DFT results

We ran HSE06 hybrid DFT on In3Al3P5Bi (#8) and found that its E_f is -0.38 eV per atom. When V4Ru6ZnIn (#139) is calculated with r2SCAN meta-GGA, the average DOS within approximately ±0.4 eV of the Fermi level is 0.796 states/eV per atom and the V2Ru3Zn–V2Ru3In mixing energy (P4/mmm endmembers as reference) is 2.579 meV atom⁻¹. We ran Hartree-Fock on LiFeHf2O6 (#146) (lattice fixed to that of LiFeTi2O6) (remark: without LO-TO splitting) and found that its highest optical phonon frequency at Γ is 862 1/cm. When SrPb2Br5Cl (Cm) is calculated with B1WC, the calculated min. direct gap is 4.366 eV. When TaMnIrAl (#216) (+0.75% [111] uniaxial strain) is calculated with MACE-MPA-0 (machine-learned potential), the energy relative to the unstrained structure is 0.770 meV atom⁻¹ and the uniaxial stress (+ tensile, − compressive) is 2.292 GPa. We ran DFT (PBEsol) on ScAl5N6 (#156) (under biaxial strain of +1.5% in the (0001) plane) and found that its energy relative to the unstrained structure is 5.491 meV atom⁻¹ and its avg. in-plane stress (+ = tension) is 5.298 GPa. When TeO2 (C2) (at 3 GPa) is calculated with r2SCAN meta-GGA, the mean atomic volume is 14.4 Å^3/atom. Measurements on TeO2 (P41212) at ambient pressure find a volume of 14.66 Å³/atom (diffraction). When MgMnC2O6 (#148) (ε_biax = -1.5% in the (10-10) plane, all other strains zero) is calculated with PET-OMat-S (machine-learned potential) (remark: without LO-TO splitting), the highest optical phonon frequency at Γ is 1422 1/cm. We ran DFT (PBEsol) on CaCu2In (Fm-3m) (remark: without LO-TO splitting) and found that its highest optical phonon frequency at Γ is 233 1/cm. When Zn3STe2 (C222) is calculated with MACE-MPA-0 (machine-learned potential) (remark: without LO-TO splitting), the highest optical phonon frequency at Γ is 228 1/cm. We ran r2SCAN meta-GGA on Ta3NbTi2C6 (P3m1) and found that its lattice constant a is 3.131 angstrom, its c-axis length is 15.31 angstrom, its theoretical density is 10.27 g/cm^3 and its average distance from each atom to its closest neighbor is 2.205 angstrom. We ran HSE06 hybrid DFT on Cs4OCl2 (I4/mmm) and found that its calculated energy gap is 1.67 eV. We ran DD-RSH-CAM on Fr2AgAsCl6 (Fm-3m) (-1.2% biaxial strain in the (001) plane) and found that its calculated energy gap is 2.94 eV. When Ruddlesden-Popper Ba2SnO4 (I4/mmm) (+0.8% biaxial strain in the (001) plane) is calculated with TM, the mean atomic volume is 16.7 Å^3/atom. Measurements on unstrained Ba2SnO4 (I4/mmm) find a volume of 16.17 Å³/atom (diffraction). When ordered InSe0.25S0.75 (#8) (under biaxial strain of -0.5% in the (100) plane) is calculated with r2SCAN+D3(BJ), the largest S–ligand distance in the first coordination shell is 2.528 angstrom and the out-of-plane strain ε_⊥ for the (100) orientation is 0.364 %. We ran PBEsol+DMFT on Fe3CuNi2Ge2 (#69) and found that its largest long-lived d-shell local moment in the paramagnetic state is 1.809 μB and its highest instantaneous on-site magnetic moment of the d electrons is 2.318 μB. When Cu4AlSn (#216) is calculated with PET-MAD-S 1.6 (machine-learned potential), the VRH shear modulus G is 41.64 GPa, the Hill-averaged Young's modulus is 111.1 GPa, the stiffness matrix element C11 is 149.2 GPa, the stiffness matrix element C12 is 93.25 GPa, the stiffness matrix element C44 is 54.36 GPa and the ν_H is 0.335. We ran TM on Ba2IrO6 (Fm-3m) and found that its mean atomic volume is 14.8 Å^3/atom. When MgHg2ZnSe4 (#111) is calculated with r2SCAN meta-GGA, the mean atomic volume is 26.9 Å^3/atom. We ran DFT (PBEsol) on Sr2Au3Ge (R-3m) (+0.75% biaxial strain in the (0001) plane) (remark: without LO-TO splitting) and found that its highest optical phonon frequency at Γ is 155 1/cm. When ZrMnPt (#129) is calculated with PET-OMat-S (machine-learned potential) (remark: not the ground state), the bulk elastic modulus is 108 GPa. When Pb2PtS6 (C2/m) is calculated with r2SCAN+rVV10, the lowest optical phonon frequency at Γ (imaginary shown as negative) is 41.80 1/cm. When Ca2HgZnSe4 (#160) is calculated with PET-MAD-S 1.6 (machine-learned potential), the stiffness matrix element C44 is 2.95 GPa and the ν_H is 0.409. We ran DFT (PBEsol) on iron platinum (#129) and found that its lattice constant a is 2.689 angstrom, its c-axis length is 7.422 angstrom, its theoretical density is 15.53 g/cm^3 and its average distance from each atom to its closest neighbor is 2.584 angstrom. In the lab, FePt (tetraferroplatinum, tetragonal, P4/mmm) shows a density of 15.16 g/cm³.